Simulation summary

Al6Sb4O15 (P3) by DFT-r2SCAN => mean atomic volume 13.5 Å³ per atom
GeSe (P3m1) by r2SCAN+D4 => mean atomic volume 26.7 Å³ per atom; vs measured: GeSe (Pnma): volume 22.57 Å³/atom (diffraction)
RbCuTeS3 (Pmn21) by r2SCAN+rVV10 => mean atomic volume 26.5 Å³ per atom
PtSiS (P213) by r2SCAN+D4 => mean atomic volume 16.2 Å³ per atom